We ran DFT (PBEsol) on La2RhIn8 [P4/mmm] and found that its volume is 24 Å³ per atom. When it is measured, the volume is 24.77 Å³/atom (293 K, diffraction).
We ran DFT (r2SCAN) on InCr<sub>4</sub>NiSe<sub>8</sub> [F-43m] (remark: doubtful: the run may have ended in a false, metastable or unconverged electronic or spin state) and found that its density of states within about 0.4 eV of the Fermi level is 0.307 states/eV per atom, its spin polarisation near the Fermi level is -67.88 % and its largest spin moment on one atom is 3.072 μB.
We ran MS2 on ZrPt<sub>2</sub>Cu [I4/mmm] and found that its density of states within about 0.2 eV of the Fermi level is 0.394 states/eV per atom and its mean Fermi velocity is 5.535 10⁵ m/s.
We ran PET-OMat-S (machine-learned potential) on V<sub>4</sub>Al [Fmmm] and found that its shear modulus (Hill average) is 32.16 GPa, its Young's modulus (Hill average) is 90.24 GPa, its Poisson's ratio (Hill average) is 0.403, its longitudinal speed of sound in a polycrystal is 5.979 km/s, its transverse speed of sound in a polycrystal is 2.410 km/s and its elastic Debye temperature is 338.4 K.
When FePd<sub>3</sub>Ag [Cmcm] is calculated with HISS (remark: doubtful: it relaxed to a cell whose proportions differ from the given one's by over 8%), the density of states within about 0.2 eV of the Fermi level is 0.222 states/eV per atom, the spin polarisation near the Fermi level is -4.62 % and the largest spin moment on one atom is 3.716 μB.
We ran MACE-MPA-0 (machine-learned potential) on Ba<sub>2</sub>SrUO<sub>6</sub> [Fm-3m] and found that its volume is 18 Å³ per atom.
We ran r²SCAN+D3(BJ) on C<sub>7</sub>H<sub>4</sub>NiO<sub>2</sub>S<sub>7</sub> [C2/c] (external pressure of 1 GPa) and found that its volume is 14 Å³ per atom. In experiments on C7H4NiO2S7 (C2/c) at ambient pressure, the volume is 15.38 Å³/atom (diffraction).
We ran rev-vdW-DF2 on NbVI<sub>6</sub> [P-31m] and found that its calculated band gap is 0.0 eV.
We ran HSE12s on HfZrS<sub>2</sub>Se<sub>2</sub> [Cm] and found that its calculated band gap is 1.4 eV.
We ran EAM (force field) on Ti<sub>2</sub>Ag [I4/mmm] (uniaxial [100] strain of +0.75%) and found that its energy relative to the unstrained cell is 0.285 meV/atom and its uniaxial stress, positive in tension is 0.665 GPa.
When FeNi<sub>7</sub>B<sub>4</sub> [Cmm2] (+1.5% [001]/[010] shear strain) is calculated with DFT (r2SCAN), the net magnetic moment is 0.2 μB per atom.
When CaZrSiGeO7 [P1] (-0.8% biaxial strain in the (001) plane) is calculated with hybrid DFT (HSE06), the calculated band gap is 6.5 eV.